Computed values

Calculations on Sb_Si in GeSiO₄ (space group Cmmm, #65) (on 1 of 4 sublattice sites) with mBJ yield a theoretical widest band gap in the vicinity of the Fermi level of 2.721 eV and a theoretical E_gap (HOMO-LUMO) of 0.000 eV.
Calculations on a (112̄0) slab of iron palladium (FePd) (space group R3̄m, #166) (film thickness 4.0 Å) with PBEsol yield a magnetic moment of 1.69 Bohr magnetons per atom.
Calculations on the (11-20) surface of GaAl4PAs4 (space group R3m) (4.0 Å film) with PBE yield a valence band maximum below the vacuum level of 5.61 eV.
Calculations on Ga_Zn in VZn₃ (space group Pm3̄m, #221) (on 1 of 24 sublattice sites) with r2SCAN+SOC yield an electronic DOS in a window of about ±0.4 eV centered on the Fermi energy of 0.452 states/eV per atom.
With PBEsol, we obtain for MoAg (space group P21/m) an electronic DOS in a window of about ±0.2 eV centered on the Fermi energy of 0.530 states/eV per atom, a mean carrier speed at the Fermi energy of 4.930 10⁵ m/s, a modulus of rigidity (Hill average) of 67.04 GPa, a VRH-averaged elastic modulus E of 178.8 GPa, a ν_H of 0.334 and an aggregate compressional wave velocity V_P of 5.037 km/s.
With PBEsol, we obtain for a (100) slab of dimanganese arsenide (Mn₂As) (space group P4/nmm, #129) (film thickness 5.3 Å) an electronic DOS in a window of about ±0.2 eV centered on the Fermi energy of 0.926 states/eV per atom, a spin polarization near E_F of -2.38 % and a largest atomic spin magnetic moment of 3.156 μ_B.
With PBE+D4, we obtain for Zn₈Se₃STe₄ (space group I4̄m2, #119) an electron effective mass of 0.10 mₑ.
Calculations on Hᵢ⁰ in iron (Fe) (space group Fm3̄m, #225) (27-atom supercell, referenced to the pure elements) with PBEsol (remark: doubtful) yield a formation energy E_f of -0.10 eV.
Calculations on Cd substituting for Ga in Ga4Sb3P (space group P-43m) (1 in 16) with r²SCAN yield a substitution energy of 0.73 eV.
Calculations on a (001) slab of zirconium dodecaboride (ZrB₁₂) (space group Fm3̄m, #225) (film thickness 7.4 Å) with r²SCAN yield a theoretical bandgap energy of 0.00 eV. As measured, bulk ZrB12 (Fm-3m) has a band gap of 0 eV (a metal, no gap).
With LDA, we obtain for the (10-11) surface of Ta2VN3 (space group P-62m) (7.2 Å film) a vacuum work function of 4.20 eV.
Calculations on Biᵢ⁰ in ScBi₂SbTe₆ (space group Cm, #8) (30-atom supercell, referenced to the pure elements) with PBE (remark: doubtful: it includes the strain energy of another functional's geometry) yield a formation energy E_f of 2.38 eV.
With PBEsol, we obtain for P_S in magnesium cobalt sulfide (MgCo₂S₄) (space group Fd3̄m, #227) (on 1 of 16 sublattice sites) a unit cell dimension a of 9.674 Å, a mean dopant–neighbour distance over the 4 closest atoms of 2.287 Å and an atomic volume change ΔΩ/Ω_0 of 0.282 %.
With r²SCAN, we obtain for the (11-20) surface of BaSi2 (space group P6/mmm) (4.1 Å film) a vacuum work function of 3.30 eV.
Calculations on Se_Te (next to 2 Bi and 1 Sb) in a sheet of BiSbTe₃ (on 1 of 12 sublattice sites) with PBEsol (remark: doubtful) yield a valence band maximum below the vacuum level of 5.35 eV.
Calculations on the (111) surface of W (space group Im-3m) (10.9 Å film) with PBEsol yield an electronic DOS in a window of about ±0.2 eV centered on the Fermi energy of 0.480 states/eV per atom.
Calculations on a thin (110)-oriented layer of Co₂Pd (around 7 Å thick, {100} surface in the parent cubic setting, substitutional Cu on the outermost Pd sites) with PBE yield a magnetic moment of 1.24 Bohr magnetons per atom.
With r²SCAN, we obtain for a (112̄0) slab of Ni₂AsSb (space group P6̄m2, #187) (film thickness 7.5 Å) a vacuum work function of 4.87 eV.
Calculations on C_N in calcium diazenide (CaN₂) (space group I4/mmm, #139) (on 1 of 16 sublattice sites) with PET-OMAD-S (machine-learned potential) yield a substitution energy of 0.44 eV.
With optB88-vdW, we obtain for an ultrathin sheet of orthorhombic germanium selenide (layer count 1) a valence band maximum below the vacuum level of 5.06 eV. In the lab, GeSe (orthorhombic (GeS-type, Pnma)) shows an ionisation energy of 5.47 eV (photoemission).
With LDA, we obtain for Al_Mg (next to 1 S and 3 Te) in Mg₃S₂Te (space group P3m1, #156) (on 1 of 12 sublattice sites) (remark: doubtful: it includes the strain energy of another functional's geometry) a substitution energy of 1.62 eV.
Calculations on Na₃InCo₂O₆ (space group C2/m, #12) with r²SCAN (remark: doubtful: it includes the strain energy of another functional's geometry) yield an enthalpy of formation of -1.66 eV/atom.
With PBEsol, we obtain for a (11-20) film of Y2CSe (about 7 Å thick (on the ordered crystal's own axes), with S for the outermost Se) a conduction band minimum below the vacuum level of 2.47 eV.
With PBE, we obtain for the (10-10) surface of ZrTiN2 (space group R-3m) (3.6 Å film) an electronic DOS in a window of about ±0.2 eV centered on the Fermi energy of 0.712 states/eV per atom.